Formula; Symmetry; Case; Functional; Result; lab value
zinc-blende InP; F-43m; pressure: 3 GPa; LDA; harmonic average of the effective mass of holes over crystal directions 0.136 mₑ; InP (F-43m) at ambient pressure: hole mass 0.64 m_e
cristobalite-type BPO4; -; (100) in-plane biaxial strain of +2%; PBEsol+D3; "harmonic average of the effective mass of holes over crystal directions 4.029 mₑ; total energy per atom referenced to zero strain 5.337 meV/atom; half-trace of the in-plane stress tensor (compression negative) 4.215 GPa"; -
Nb; Im-3m; (001) in-plane biaxial strain of +1.5%; LAK; "resistivity–mean free path product in the basal plane 4.424 10⁻¹⁶ Ω m²; ρ_0 × λ (∥ c) 4.252 10⁻¹⁶ Ω m²; half-trace of the in-plane stress tensor (compression negative) 2.983 GPa"; -
TiW2; I4/mmm; -; GGA-PBEsol; Debye temperature (elastic) 281.6 K; -
B2 TiOs; Pm-3m; -; PW91; "DOS near E_F (about ±0.2 eV) 0.215 states/eV per atom; direction-averaged Drude plasma frequency 4.693 eV; (ρλ)_avg over directions 17.89 10⁻¹⁶ Ω m²"; -
NbTa2C3; I4/mmm; -; RPBE; DOS near E_F (about ±0.2 eV) 0.293 states/eV per atom; -
AgAl; Pmmn; -; GGA-PBEsol; "DOS near E_F (about ±0.2 eV) 0.230 states/eV per atom; average Fermi velocity 9.291 10⁵ m/s; direction-averaged Drude plasma frequency 6.477 eV; (ρλ)_avg over directions 13.56 10⁻¹⁶ Ω m²"; -
BaRu2P2; I4/mmm; -; r²SCAN; "DOS near E_F (about ±0.2 eV) 0.320 states/eV per atom; direction-averaged Drude plasma frequency 3.354 eV; intraband plasma energy for polarisation parallel to the basal plane 3.673 eV; unscreened plasma frequency along c 2.603 eV; (ρλ)_avg over directions 23.21 10⁻¹⁶ Ω m²; resistivity–mean free path product in the basal plane 19.94 10⁻¹⁶ Ω m²"; -
TaNbMoP3; P3m1; -; GGA-PBE; DOS near E_F (about ±0.2 eV) 0.406 states/eV per atom; -
zinc-blende ZnSe; F-43m; (001) in-plane biaxial strain of +2.4%; GGA-PBEsol; average volume per atom 22.8 A^3/atom; unstrained ZnSe (F-43m): volume 22.55 Å³/atom (diffraction)
rutile-type SiO2; -; uniaxial [110] strain of -1%; HSE06@PBE; computed energy gap 7.63 eV; unstrained SiO2 (P42/mnm): optical gap 8.75 eV (single crystal, 290 K, optical absorption threshold)
InPd2Sb; P-6m2; constrained to the InCu2Sb lattice; optB88-vdW; "DOS near E_F (about ±0.2 eV) 0.456 states/eV per atom; average Fermi velocity 8.304 10⁵ m/s"; -
Mg2HgSSe2; I-4m2; -; GGA-PBEsol; bulk modulus B 52 GPa; -
InScN2; P3m1; constrained to the InAlN2 lattice; GW (G0W0 from PBE); computed energy gap 2.70 eV; -
NbTaMo2; Fm-3m; -; PET-OMAD-S (machine-learned potential); formation energy -0.14 eV/atom; -
NbN; P-62m; -; GGA-PBEsol; "DOS near E_F (about ±0.2 eV) 0.145 states/eV per atom; direction-averaged Drude plasma frequency 3.138 eV; intraband plasma energy for polarisation parallel to the basal plane 3.153 eV; unscreened plasma frequency along c 3.109 eV; (ρλ)_avg over directions 30.67 10⁻¹⁶ Ω m²; resistivity–mean free path product in the basal plane 30.13 10⁻¹⁶ Ω m²"; NbN (Fm-3m): plasma energy 8.89 eV (film, Drude-Lorentz fit to a published dielectric function), plasma energy 7.17 eV (film, 295 K, Drude-Lorentz fit to published optical spectra), plasma energy 10.6 eV (film, ellipsometry)
RhCoNiAl3; P4mm; -; GGA-PBEsol; "elastic constant C13 153.8 GPa; elastic constant C33 257.6 GPa; elastic constant C44 131.1 GPa; largest atomic spin magnetic moment 0.425 Bohr magnetons; direction-averaged Drude plasma frequency 4.605 eV; intraband plasma energy for polarisation parallel to the basal plane 4.852 eV"; -
MgLiBi; F-43m; -; GGA-PBEsol; "D_calc 5.884 g/cm³; mean NN distance 2.803 Å; lattice parameter a 6.473 Å; avg. NN distance at the Li site (8 neighbors) 2.803 Å"; a = 6.75 Å (295 K, powder X-ray diffraction)
fluorite-type LuH2; Fm-3m; -; GGA-PBEsol; "DOS near E_F (about ±0.2 eV) 0.191 states/eV per atom; average Fermi velocity 7.207 10⁵ m/s; direction-averaged Drude plasma frequency 5.137 eV; (ρλ)_avg over directions 13.72 10⁻¹⁶ Ω m²"; -
ZnSiN2; R-3m; +1.5% uniaxial strain along [1-100]; SevenNet-l3i5 (machine-learned potential); "total energy per atom referenced to zero strain 1.378 meV/atom; σ_uniaxial (tensile > 0) 4.568 GPa"; -
face-centered cubic Al; -; uniaxial [001] strain of -2%; r²SCAN; "DOS near E_F (about ±0.2 eV) 0.359 states/eV per atom; average Fermi velocity 15.13 10⁵ m/s; direction-averaged Drude plasma frequency 12.42 eV; intraband plasma energy for polarisation parallel to the basal plane 12.49 eV; unscreened plasma frequency along c 12.29 eV; (ρλ)_avg over directions 5.294 10⁻¹⁶ Ω m²"; unstrained Al (Fm-3m): plasma energy 15 eV, plasma energy 14.8 eV, plasma energy 14.98 eV, product of resistivity and mean free path 7.6 10⁻¹⁶ Ω m² (single crystal, by Fuchs' model, residual resistivity against thickness)
RuIr; P4/mmm; -; GGA-PBEsol; "resistivity–mean free path product in the basal plane 3.866 10⁻¹⁶ Ω m²; ρ_0 × λ (∥ c) 4.091 10⁻¹⁶ Ω m²"; -
B2 AuZn; Pm-3m; -; GGA-PBEsol; "D_calc 14.23 g/cm³; mean NN distance 2.709 Å; lattice parameter a 3.129 Å; avg. NN distance at the Au site (8 neighbors) 2.709 Å"; a = 3.151 Å (single crystal, 286 K, X-ray diffraction)
HfNb3B8; P6/mmm; -; RPBE; computed energy gap 0.00 eV; -